Task: estimate the PET-OMat-S (machine-learned potential) result for Ca3AsBr3 (Pm-3m).
Answer: compression modulus 35 GPa

Q: What does PBEsol give for Hf2ZrTa3N6 (P3m1)?
A: The compression modulus is 314 GPa.

Q: What does PBE give for ordered In0.75Ga0.25Sb (P-43m)?
A: The compression modulus is 38 GPa.

Q: What does SevenNet-l3i5 (machine-learned potential) give for MgCd2Hg3O6 (Cm)?
A: The compression modulus is 83 GPa.

Task: estimate the MACE-MPA-0 (machine-learned potential) result for Hf2GeSiO8 (I-4).
Answer: compression modulus 223 GPa

Q: What does r2SCAN give for Ga4AsPSb2 (Pm)?
A: The compression modulus is 64 GPa.

Q: What does PBE give for Fe2SbAsS2 (Pc)?
A: The compression modulus is 128 GPa.

Task: estimate the PBEsol result for magnesium metagermanate (C2/m).
Answer: compression modulus 127 GPa
In the lab, MgGeO3 (R-3) shows a bulk modulus of 180 GPa (single crystal, high-pressure single-crystal X-ray diffraction).

Task: estimate the MACE-MPA-0 (machine-learned potential) result for BaNbSbO6 (P312).
Answer: compression modulus 79 GPa

Task: estimate the PBEsol result for ScInGaN3 (P3m1).
Answer: compression modulus 203 GPa

Task: estimate the PET-OMAD-S (machine-learned potential) result for Sn2SiGe3 (Imm2).
Answer: compression modulus 56 GPa

Task: estimate the MACE-MPA-0+D3(BJ) (machine-learned potential) result for ZrSnS2Se2 (Pm).
Answer: compression modulus 40 GPa

Q: What does PET-OMAD-S (machine-learned potential) give for ordered InP0.5Sb0.5 (P3m1)?
A: The compression modulus is 50 GPa.

Q: What does SevenNet-l3i5+D3(BJ) (machine-learned potential) give for Bi2S3 (C2/m)?
A: The compression modulus is 37 GPa.
Experimentally, Bi2S3 (Pnma) has a bulk modulus of 36.6 GPa (pressure-volume equation of state).

Q: What does MACE-MPA-0 (machine-learned potential) give for HfSn2SiO8 (C2)?
A: The compression modulus is 19 GPa.

Q: What does PET-OMat-S (machine-learned potential) give for Ca2Ni6P5 (I4/mmm)?
A: The compression modulus is 127 GPa.

Task: estimate the PBE result for NiIr (P4/mmm).
Answer: compression modulus 274 GPa

Task: estimate the LDA result for SbI3F8 (P-1).
Answer: compression modulus 26 GPa

Task: estimate the SevenNet-0 (machine-learned potential) result for akimotoite (MgSiO3) (R-3).
Answer: compression modulus 182 GPa
Experimentally, it has a bulk modulus of 212 GPa (ilmenite, 300 K).

Q: What does PET-OMat-S (machine-learned potential) give for ordered Mo0.5W0.5Si2 (Cmmm)?
A: The compression modulus is 209 GPa.

Task: estimate the PBEsol result for Cs3RbBr2I2 (I4mm).
Answer: compression modulus 14 GPa

Q: What does PET-MAD-S 1.6 (machine-learned potential) give for Ga5AlP4As2 (P3m1)?
A: The compression modulus is 75 GPa.

Q: What does PBEsol give for Al3P2As (P3m1)?
A: The compression modulus is 82 GPa.

Q: What does MACE-MPA-0 (machine-learned potential) give for CaCdNi5Zn5 (P3m1)?
A: The compression modulus is 88 GPa.

Q: What does r2SCAN give for Al4As3P (P-43m)?
A: The compression modulus is 80 GPa.

Q: What does MACE-MPA-0 (machine-learned potential) give for Fe6Ni2As3P (Pm)?
A: The compression modulus is 134 GPa.

Task: estimate the PET-OMat-S (machine-learned potential) result for PbCdSnTeSe2 (Cm).
Answer: compression modulus 18 GPa

Task: estimate the PET-MAD-S 1.6 (machine-learned potential) result for In3Al2P5 (R3m).
Answer: compression modulus 71 GPa

Task: estimate the PET-OMat-S (machine-learned potential) result for Sc2AlN3 (Immm).
Answer: compression modulus 209 GPa

Q: What does PBE give for Na7LiSe4 (P-43m)?
A: The compression modulus is 25 GPa.

Task: estimate the PBE result for In2GaAl3P6 (Cm).
Answer: compression modulus 73 GPa

Task: estimate the MACE-MPA-0+D3(BJ) (machine-learned potential) result for ZrGe2Si3O12 (P1).
Answer: compression modulus 36 GPa